Simulation summary

Within DFT-LDA, In2TeSe in R3m (at 2 GPa) (remark: doubtful: the gap is so narrow that the bands may be crossed or inverted) is found to have a theoretical smallest direct gap of 0.145 eV.

CrMnPSb in P3m1 was studied in PET-OMat-S (machine-learned potential) (remark: without LO-TO splitting), where its highest zone-center phonon equals 315 cm-1.

InAu3Se2 in Pmma was studied in PBEsol+D3(BJ) (remark: doubtful: the average over energy may be far from the value at the Fermi level itself, and can even change the other way), where its density of states within about 0.4 eV of the Fermi level equals 0.275 states/eV per atom.

hexagonal close-packed Li was studied in optB88-vdW (remark: without LO-TO splitting), where its highest zone-center phonon equals 318 cm-1.

ordered Ta0.4Nb0.6P in C2/m, monoclinic was studied in GGA-PBEsol, where its volume equals 15.9 Å³/atom.

ordered In0.5Al0.25Ga0.25Sb0.75As0.25 in Amm2, orthorhombic was studied in PET-OMat-S+D3(BJ) (machine-learned potential), where its bulk modulus equals 50 GPa.

Within GGA-PBEsol, MnLiPO4 in I-4, tetragonal is found to have a formation energy of -2.15 eV/atom.

Sn3Si5 in P-43m was studied in r²SCAN, where its volume equals 25.2 Å³/atom.

Within GGA-PBEsol, Sc2CaSnO6 in R3 (remark: doubtful: it includes the strain energy of another functional's geometry) is found to have a formation energy of -2.95 eV/atom.

rhombohedral Sb in R-3m was studied in PET-MAD-S 1.6 (machine-learned potential), where its volume equals 31.7 Å³/atom. Experimentally, Sb (R-3m) has a volume of 30.21 Å³/atom (299 K, diffraction).

wurtzite InN in P63mc, hexagonal was studied in PBEsol+D3(BJ), where its lowest optical phonon at the zone centre (negative if imaginary) equals 82.42 cm⁻¹.

Within r²SCAN, HfZrO4 in I41/a (+1% uniaxial strain along [001]) is found to have a mean transverse strain of -0.102 %.

Ba2ZrTiO6 in P4mm (+3% biaxial strain in the (001) plane) was studied in PET-MAD-S 1.6 (machine-learned potential), where its energy relative to the unstrained cell equals 23.45 meV/atom and its mean in-plane stress, positive in tension equals 8.574 GPa.

Ca3Mn2O7 in Cmcm (-3.6% biaxial strain in the (001) plane) was studied in GGA-PBEsol, where its lattice constant a equals 18.27 Å, its lattice constant b equals 5.131 Å, its lattice constant c equals 5.360 Å, its density equals 4.523 g/cm³, its mean distance to the nearest neighbour equals 1.935 Å and its shortest distance from Mn to its first shell of neighbours equals 1.827 Å. In experiments on Ca3Mn2O7 (Cmcm), a = 19.37, b = 5.27, c = 5.27 Å (diffraction, on the paper's own axes).

LaCaNaI6 in P312, trigonal was studied in GGA-PBE, where its elastic constant C13 equals 12.77 GPa, its elastic constant C33 equals 23.49 GPa and its elastic constant C44 equals 9.40 GPa.

Ru3Cr3P2 in Pm, monoclinic (on the lattice of Mo3Ru3P2) was studied in r²SCAN (remark: doubtful), where its magnetic moment equals 0.15 μB/atom.

Within HSE06@PBE, CaKCO3F in P-6m2, hexagonal (-1.2% biaxial strain in the (0001) plane) is found to have a theoretical smallest direct gap of 6.256 eV.

ZrAl6SrO12 in C2, monoclinic was studied in GGA-PBE, where its volume equals 12.6 Å³/atom.

Within PBE+D3(BJ), Ga2B4N5As in P3m1, trigonal (at 1.5 GPa) is found to have a density of states within about 0.4 eV of the Fermi level of 0.190 states/eV per atom.

Within MACE-MPA-0 (machine-learned potential), MnSnNBi in P3m1, trigonal (remark: not the ground state; doubtful: it relaxed to a cell whose proportions differ from the given one's by over 8%) is found to have a shear modulus (Hill average) of 6.73 GPa, a Young's modulus (Hill average) of 19.09 GPa, an elastic constant C11 of 65.15 GPa, an elastic constant C12 of 29.75 GPa, an elastic constant C13 of 21.53 GPa and an elastic constant C33 of 74.25 GPa.

Within DFT-LDA, SiS2 in P42/nmc, tetragonal is found to have an energy relative to the I-42d structure of 42.75 meV/atom.

Within DFT-LDA, Ge2SbGaTe5 in P3m1 (+1.6% biaxial strain in the (0001) plane) (remark: doubtful) is found to have a density of states within about 0.2 eV of the Fermi level of 0.243 states/eV per atom.

SnO2 in Pbca, orthorhombic (on the lattice of TiO2) was studied in vdW-DF-cx, where its theoretical band gap equals 1.32 eV. In the lab, unstrained SnO2 (P42/mnm) shows a band gap of 3.6 eV (bulk).

Within GGA-PBEsol, ordered In0.5Ga0.25Al0.25As0.75P0.25 in Cm, monoclinic is found to have a volume of 24.6 Å³/atom.

Within PET-OMAD-S (machine-learned potential), WMo4 in R-3m is found to have a volume of 15.8 Å³/atom.

Sn2LaNaO6 in I-42m, tetragonal (+2% biaxial strain in the (110) plane, other dimensions held) was studied in GGA-PBEsol, where its theoretical smallest direct gap equals 1.540 eV.

Within r²SCAN, Ni3Co4Fe7 in P4/mmm, tetragonal is found to have a magnetic moment of 2.16 μB/atom.

WV2Ge6 in C222, orthorhombic was studied in RPBE, where its formation energy equals 0.00 eV/atom.

WNb2TaO8 in Cmm2, orthorhombic was studied in DFT-LDA, where its volume equals 11.5 Å³/atom.

Within GGA-PBE, AlGa5As6 in Cm, monoclinic is found to have a volume of 23.9 Å³/atom.

CdHgSeTe in P3m1 (-3% biaxial strain in the (0001) plane) was studied in r²SCAN, where its volume equals 31.2 Å³/atom.

ordered Sn0.2Si0.8C in P3m1, trigonal (+3% uniaxial strain along [1-100]) was studied in GGA-PBEsol, where its mean transverse strain equals -0.454 %.